Computed values

crystal, symmetry, system, method, remark, computed bandgap energy [eV], experiment
PtTeCl2, P21/m, -, evGW@r2SCAN, -, 2.7, -
monoclinic disilver carbonate, -, P = 12 GPa, HSE, -, 2.0, "Ag2CO3 (monoclinic, P21/m) at ambient pressure: band gap = 2.5 eV"
orthorhombic Ba1 S3 Sr2, Immm, -, HSE, -, 3.3, -
Ti3RePd2, P4/mmm, on the lattice of Ti3ReNi2, OFR2, -, 0.0, -
rhombohedral ordered Sn0.5Ge1.5O3, R3, P = 1 GPa, SCAN+rVV10, -, 3.1, -
rock-salt scandium monoarsenide, Fm-3m, -, r2SCAN-L, -, 0.0, "band gap = 0 eV (metallic, no gap)"
trigonal In1 S3 Si1, P-31m, +1% biaxial strain parallel to (0001), r2SCAN+D3(BJ), -, 1.5, -
orthorhombic strontium tin oxide, Cmcm, -, WC, -, 2.5, "SrSnO3 (Pnma): optical gap = 3.88 eV (298 K, direct allowed, undoped sample, UV-visible absorption)"
MgZn5S3Se3, P3m1, +1.2% biaxial strain in the (0001) plane, HSE, -, 2.8, -
cubic Cu1 In1 Ti1 Zn1, F-43m, -, BEEF-vdW, -, 0.0, -
rhombohedral Ca2 Ge1 I6, R-3m, -, DSH, "doubtful: the k-mesh, or the interpolation on it, may be too coarse", 4.0, -
orthorhombic Cd1 Mg1 O4 Zn2, Cmmm, "+0.75% shear, axes [010] and [001]", DD-RSH-CAM, -, 3.5, -
rhombohedral Cd4 S2 Se3 Zn1, R3m, +1% biaxial strain parallel to (0001), HSE, -, 1.6, -
trigonal Al1 As4 Ga1 In2, P3m1, -, M06-SX, -, 0.8, -
orthorhombic Ag2 Cd1 Ge1 S2 Se2, Fmm2, constrained to the Ag2CdSiS2Se2 lattice, r2SCANh, -, 1.2, -
monoclinic Mo1 Nb2 Ta1, C2/m, constrained to the Nb2WMo lattice, SG4, -, 0.0, -
tetragonal BaPbO3, I4/mcm, -, GGA-PBEsol, doubtful: the gap is so narrow that the bands may be crossed or inverted, 0.1, -
tetragonal H2 Se1 Sr2, I4/mmm, "+4.5% shear, axes [110] and [001]", PBE0, -, 3.8, -
tetragonal Cu1 In1 Ti2, P4/mmm, constrained to the Ti2PdIn lattice, GGA-PBEsol, -, 0.0, -
tetragonal Al5 Sc1 Y4, P4/mmm, -, AM05, -, 0.0, -
CrFe2GaC, P4/mmm, -, PBEsol+DMFT, -, 0.0, -
monoclinic Cd1 O5 Si1 Sn1, C2/c, -1.6% [001] uniaxial strain, r2SCAN+SOC, -, 3.1, -
Pt3Ge2, Cmcm, -, HISS, -, 0.0, -
chalcopyrite In0.5Ga0.5As, -, -, WC, -, 0.0, "In0.5Ga0.5As (alloy, F-43m): band gap = 0.72 eV (polycrystal, 300 K, direct, n = 5e16 to 2.5e18 cm-3, photoconductivity)"
cubic As1 Rh1 Se1, P2_13, P = 10 GPa, HSE, -, 1.7, -
monoclinic In2 S1 Se5 Y2, Cm, "-4.5% [001] uniaxial strain, lateral dimensions fixed", r2SCAN+D3(BJ), -, 0.9, -
tetragonal Ca1 Ir1 Pt1 Si2, I-4m2, -, r²SCAN, -, 0.0, -
rhombohedral Be1 Cd3 S2 Se2, R3m, "(10-10) in-plane biaxial strain of +1%, no out-of-plane cell relaxation", GW (G0W0 from r2SCAN), -, 1.8, -
HfAs2, P4/nmm, -, DFT-LDA, -, 0.0, -
monoclinic C2 Cl4 Lu1 Sc3, Pm, -, HSE06+D3(BJ), -, 1.6, -
rhombohedral C7 Si4 Ti3, R3m, -, HSE, -, 1.5, -
CaLa2Hg3, P4/mmm, -, r²SCAN, -, 0.0, -